Formula  Space group  System  Functional  Remark  Volume per atom [Å³/atom]  experiment
cubic perovskite lanthanum aluminum oxide  -  -3% biaxial strain in the (110) plane  PBEsol  -  10.3  unstrained LaAlO3 (Pm-3m): volume 11.08 Å³/atom (diffraction)
Ba2ZnMoO6  Fm-3m  -  PBE  -  13.7  -
Ba2TiPbO6  Amm2  -  r2SCAN  -  14.6  -
Hg6Si2O7  C2/m  -2% biaxial strain in the (010) plane  MACE-MPA-0 (machine-learned potential)  -  18.4  unstrained Hg6Si2O7 (C2/m): volume 16.74 Å³/atom (diffraction)
MnFeCo3Ni3  P4mm  +1.5% uniaxial strain along [001]  CHGNet 0.3.0 (machine-learned potential)  -  10.9  -
CdNi2O4  I41/a  -  PET-OMat-S (machine-learned potential)  -  11.5  -
Zr3Sr2BaO9  P-3m1  -  MACE-MPA-0 (machine-learned potential)  -  15.0  -
Sn8AuPd  C222  -3% uniaxial strain along [010]  LDA  -  23.3  -
D8₈ Mn5Si3  -  -  vdW-DF-C09  doubtful  11.1  volume 12.38 Å³/atom (diffraction)
L12 Au3Pt  Pm-3m  +0.5% uniaxial strain along [111]  EAM (force field)  -  17.3  -
Fe3Ru3La2Si4  P2/m  -  MACE-MPA-0 (machine-learned potential)  -  16.1  -
InBN2  P-4m2  +1% uniaxial strain along [110]  PET-MAD-S 1.6 (machine-learned potential)  -  10.0  -
ε-SnCu3  Pmmn  -  SevenNet-l3i5 (machine-learned potential)  -  14.4  volume 14.05 Å³/atom (diffraction)
AlBiSe3  R3c  -  MACE-MPA-0 (machine-learned potential)  -  25.7  -
TaNb2C3  C2/c  -  PBE  -  11.3  -
BaSrRu2O6  Imm2  -1.6% biaxial strain in the (001) plane  PBE  -  12.7  -
CrNb2CN2  Imm2  -  PBEsol  -  10.0  -
Ti2HfN3  I4/mmm  -1.2% biaxial strain in the (100) plane  PBEsol  -  10.0  -
SnSi2  P3m1  -  PBEsol  -  24.5  -
ordered W0.25Mo0.75S2  Cm  -1% uniaxial strain along [010]  PET-OMAD-S+D3(BJ) (machine-learned potential)  -  16.2  -
VKRb2F6  Fm-3m  -2.4% uniaxial strain along [111]  PET-OMat-S (machine-learned potential)  -  18.5  unstrained VKRb2F6 (Fm-3m): volume 17.36 Å³/atom (diffraction)
B2 AuLu  Pm-3m  -1% biaxial strain in the (111) plane  SCAN  -  20.6  unstrained AuLu (Pm-3m): volume 21.35 Å³/atom (diffraction)
ZnIn2Te4  I-4  -  LDA  -  31.3  -
B2 NiMn  Pm-3m  at 10 GPa  PBEsol  -  11.2  NiMn (P4/mmm) at ambient pressure: volume 11.89 Å³/atom (diffraction)
potassium niobium oxide  P4mm  -  PET-MAD-S 1.6 (machine-learned potential)  -  13.1  volume 12.98 Å³/atom (diffraction)
ordered Mg0.5Zn0.5HfO3  R3  +0.5% biaxial strain in the (11-20) plane  r2SCAN  -  11.4  -
Bi2TlRbO4  C2  -  PBE  -  23.2  -
PtSnZr2S8  C2/m  -1.2% biaxial strain in the (100) plane  PET-OMAD-S (machine-learned potential)  -  21.5  -
SnTiS3Se  P3m1  -  rev-vdW-DF2  -  21.8  -
γ-H2CdO2  -  -1% uniaxial strain along [100]  PET-OMAD-S (machine-learned potential)  -  9.8  unstrained H2CdO2 (Cm): volume 9.85 Å³/atom (diffraction)
Ge3N4  I-43d  -  SevenNet-0 (machine-learned potential)  -  11.6  -
CaCdBr4  P2/m  -  PET-OMAD-S+D3(BJ) (machine-learned potential)  -  28.1  -